Formula & Symmetry & System & experimental value & Functional & Remark & Result \\
\hline
α-PbO2-type SnO2 & Pbcn & - & SnO2 (P42/mnm): electron mass 0.3 m_e (density-of-states) & DFT (PBE) & - & effective mass of electrons 0.17 m₀ \\
Co$_3$LiC & Pm$\bar{3}$m & - & - & DFT (PBE) & - & net spin moment 0.41 μB/atom \\
K5AgSe3 & P-62m & +0.75% biaxial strain in the (0001) plane & - & PBE+D3(BJ) & - & elastic strain energy 0.702 meV atom⁻¹; avg. in-plane stress (+ = tension) 0.415 GPa \\
NbTaN & P3m1 & uniaxial strain ∥ [0001]: +1% & - & DFT (PBE) & - & mean atomic volume 13.7 Å^3/atom \\
alpha-PbO & - & - & volume 19.68 Å³/atom (77 K, diffraction) & DFT-LDA & - & mean atomic volume 19.2 Å^3/atom \\
cubic perovskite CaSnO3 & Pm-3m & - & - & mBJ & doubtful & m$_h$* (harmonic average over directions) 1.276 m₀ \\
NiFeMn & P3m1 & - & - & vdW-DF-cx & - & calculated VBM–CBM gap 0.00 eV \\
MnMgTe$_2$ & P$\bar{4}$m2 & uniaxial strain ∥ [001]: -1.2% & - & r2SCANh & - & maximum local spin moment 4.444 Bohr magnetons \\
ScGa$_2$BN$_4$ & Cm & - & - & DFT (PBEsol) & - & Sc-site bond length averaged over the 4 nearest neighbours 2.017 Å \\
PbZrBa$_2$O$_6$ & P4/mmm & - & - & DFT (PBE) & doubtful: it includes the strain energy of another functional's geometry & formation energy from the elements -2.47 eV/atom \\
tetragonal LiYO2 & I41/amd & - & - & MACE-MPA-0+D3(BJ) (machine-learned potential) & without LO-TO splitting & ω$_{max}$(Γ) 473 cm⁻¹ \\
SnSi7 & Pm & - & - & PET-OMat-S (machine-learned potential) & - & shear modulus (VRH average) 49.97 GPa; E$_{VRH}$ 123.2 GPa \\
GaIn$_3$SbAs$_3$ & Pmm2 & - & - & PET-OMAD-S (machine-learned potential) & - & mean atomic volume 28.3 Å^3/atom \\
Al$_8$Cu$_3$Ni & C2 & - & - & optB88-vdW & doubtful: it includes the strain energy of another functional's geometry & formation energy from the elements -0.26 eV/atom \\
Ge$_3$Sb$_2$S$_3$Te$_3$ & Cm & - & - & SevenNet-l3i5 (machine-learned potential) & - & mean atomic volume 28.6 Å^3/atom \\
InSc$_2$N$_3$ & P$\bar{3}$m1 & (10$\bar{1}$0) biaxial strain, ε = +2% & - & DFT (PBEsol) & - & mean atomic volume 12.0 Å^3/atom \\
Ta3Nb3Ge2 & R32 & - & - & DFT (PBE) & - & mean atomic volume 17.3 Å^3/atom \\
Sn$_2$Fe$_3$Cr$_3$ & Amm2 & - & - & DFT (PBEsol) & - & mean atomic volume 13.5 Å^3/atom \\
TaYO$_4$ & Pmn2$_1$ & - & - & DFT-LDA & doubtful & m$_h$* (harmonic average over directions) 4.591 m₀ \\
NbWS3Se & C2/m & -1.5% biaxial strain in the (100) plane & - & GFN1-xTB (tight binding) & doubtful: the cells may differ in a second way, such as a distortion that only some of them made, so their differences needn't come from the stated change & mean atomic volume 16.6 Å^3/atom \\
VGaCu$_2$Se$_4$ & I$\bar{4}$ & - & - & DFT (PBEsol) & - & D$_{calc}$ 5.471 g cm⁻³; mean nearest-neighbour (NN) spacing 2.394 Å; a 5.538 Å; c-axis length 11.15 Å; V-site bond length averaged over the 4 nearest neighbours 2.413 Å \\
Nb$_2$S$_5$ & C2/m & - & - & SevenNet-l3i5 (machine-learned potential) & - & bulk modulus 21 GPa \\
KLaHfO4 & P4/nmm & - & - & mBJ & - & effective mass of electrons 3.44 m₀ \\
BC$_2$N & Pmm2 & (100) biaxial strain, ε = -1.5% & - & DFT (PBE) & - & static dielectric constant κ 6.8 \\